Calculated properties

crystal & space group & case & experimental value & functional & remark & calculated electronic band gap [eV] \\
\hline
monoclinic BaLa2O6Sn & No. 14 & (001) face, 4.4 Å film & - & PBEsol & - & 2.02 \\
monoclinic aluminum oxide & No. 15 & (010) face, 11.5 Å film & bulk Al2O3 (phase not stated): band gap = 8.7 eV (approximate value) & HSEsol & - & 5.25 \\
monoclinic Co2Sn3Y3 & No. 12 & (010) face, 10.8 Å film & - & HSE12s & - & 0.00 \\
tetragonal CrTa3W4 & No. 123 & (110) face, 6.7 Å film & - & HSE06 & - & 0.00 \\
rhombohedral IrRu4 & No. 166 & (10-11) face, 6.9 Å film & - & r²SCAN+SOC & - & 0.00 \\
rocksaline MgMoN2 & - & (11-20) face, 4.3 Å film & - & HSE06 & - & 0.50 \\
trigonal F6KMnV & No. 149 & (11-20) face, 10.9 Å film & - & PBEsol & doubtful: the gap is so narrow that the bands may be crossed or inverted & 0.13 \\
rhombohedral LaScSe2 & No. 166 & - & - & HSE06 & - & 0.00 \\
orthorhombic Au4GaHf & No. 65 & - & - & HSE12s & - & 0.00 \\
trigonal Al4Cl4S3Se & No. 156 & - & - & DD-RSH-CAM & - & 6.04 \\
cubic tin(IV) sulfide & No. 227 & - & SnS2 (2H polytype, hexagonal layered, P-3m1): band gap = 2.25 eV (single crystal, 300 K, FTIR optical absorption) & LDA (VWN) & - & 1.02 \\
trigonal AsBaO6Sb & No. 149 & (11-20) face, 10.3 Å film & - & PBEsol & - & 2.53 \\
BaPtAl2 & Cmcm & (001) surface, 11.0 Å film & - & r²SCAN+SOC & - & 0.00 \\
trigonal CN2Nb2Zr & No. 164 & (10-10) face, 10.9 Å film & - & LDA & - & 0.00 \\
tetragonal Li3Ni4Sc8Zn & No. 139 & - & - & PBEsol+DMFT & - & 0.00 \\
rhombohedral BaRh2Zn & No. 160 & (11-20) face, 8.7 Å film & - & HISS+SOC & - & 0.00 \\
rhombohedral CHf2Zn & No. 166 & (11-20) face, 4.9 Å film & - & LDA & - & 0.00 \\
rhombohedral AgAu2Mg4Rh & No. 166 & (11-20) face, 9.1 Å film & - & optPBE-vdW & - & 0.00 \\
cubic Cl2KTl & No. 225 & (110) face, 5.3 Å film & - & HSE06 & - & 4.99 \\
tetragonal CuRh2W & No. 139 & (100) face, 9.6 Å film & - & HSE06 & - & 0.00 \\
tetragonal Bi3C2Sc6 & No. 139 & (101) face, 8.7 Å film & - & HSE06 & - & 0.00 \\
orthorhombic AlLaZn & No. 62 & (110) face, 7.9 Å film & - & HSE06 & - & 0.00 \\
tetragonal CaIn2Pd4 & No. 140 & (100) face, 7.9 Å film & - & GAM & - & 0.00 \\
tetragonal BInNiRh2 & No. 123 & - & - & WC & - & 0.00 \\